First-principles data

- CuNb3O8 (P2_1/c), at the r2SCAN geometry: DD-r²SCANH with spin-orbit coupling calculated direct band gap 1.64 eV; vs measured: smallest direct gap 1.45 eV (powder, optical absorption edge)
- CsDyZnTe3 (Cmcm), r2SCAN+rVV10 optimized structure: G0W0@HSE06 (remark: 4f levels left out) calculated direct band gap 2.83 eV; vs measured: band gap 2.12 eV (orthorhombic, approximate)
- Li2ZrF6 (P-31m): SCAN calculated direct band gap 7.53 eV
- Hg3AsS4Cl (P6_3mc): PBE0 calculated direct band gap 3.52 eV
- monoclinic NiP2, at the r2SCAN geometry: CAM-B3LYP calculated direct band gap 4.26 eV; vs measured: band gap 0.73 eV (optical absorption edge at room temperature)
- pyrite-type OsTe2: r²SCANh calculated direct band gap 0.67 eV
- CdIn2S4 (Fd-3m): r²SCAN0 calculated direct band gap 3.49 eV; vs measured: smallest direct gap 2.62 eV (spinel, 300 K, allowed transition, optical)
- Sn2P2S6 (Pc), on the r2SCAN structure: r²SCANh calculated direct band gap 2.97 eV
- SiS2-type BeBr2: r²SCAN0 calculated direct band gap 7.86 eV
- Zn4Si2O7(OH)2·H2O (Imm2): PBE0 calculated direct band gap 6.18 eV
- tetragonal SnO: rev-vdW-DF2 calculated direct band gap 2.08 eV; vs measured: smallest direct gap 2.27 eV
- Cs2PdSe8 (I4_1/acd), r2SCAN+rVV10 optimized structure: GLLB-SC calculated direct band gap 2.17 eV
- diamond cubic Si (Fd-3m), at the r2SCAN geometry: HISS calculated direct band gap 3.70 eV; vs measured: smallest direct gap 3.4 eV (300 K)
- ZnSb2O6 (P4_2/mnm), at the r2SCAN geometry: mBJ calculated direct band gap 2.71 eV; vs measured: optical gap 3.38 eV (the weak onset of a forbidden direct transition, at an unstated temperature, from a Tauc plot, on a single crystal)
- SnGeS3 (P2_1/c), r2SCAN+rVV10 optimized structure: HLE17 calculated direct band gap 1.98 eV; vs measured: band gap 2.23 eV
- CaSiN2 (Pbca), on the r2SCAN structure: PBE0 calculated direct band gap 5.48 eV; vs measured: optical gap 4.5 eV (at an unstated temperature, by diffuse reflectance)
- cubic perovskite BaTiO3: r²SCAN0 calculated direct band gap 4.36 eV; vs measured: band gap 3.41 eV (thermal gap from high-temperature equilibrium conductivity (above 600 C), conductivity minimum vs PO2)
- CaTa4O11 (P6_322), at the r2SCAN geometry: GLLB-SC calculated direct band gap 6.15 eV; vs measured: band gap 4.5 eV (optical transmission)
- CaMg2Bi2 (P-3m1): revPBE calculated direct band gap 0.40 eV
- Tl2TeI6 (P2_1/c): r2SCAN calculated direct band gap 1.93 eV; vs measured: optical gap 1.47 eV (optical)
- braunite (Mn7SiO12): RPBE calculated direct band gap 0.19 eV
- Ba3Zr2S7 (P4_2/mnm), r2SCAN+rVV10 optimized structure: HSE06 calculated direct band gap 1.65 eV; vs measured: band gap 1.28 eV (single crystal, 295 K, photoluminescence peak)
- ZnIn2Te4 (I-4), r2SCAN+rVV10 optimized structure: G0W0@PBE calculated direct band gap 1.72 eV; vs measured: smallest direct gap 1.87 eV (reflectivity)
- Bi2Mo3O12 (P2_1/c): HSE06+D3 (remark: D3 may have made this false) calculated direct band gap 3.78 eV; vs measured: band gap 2.88 eV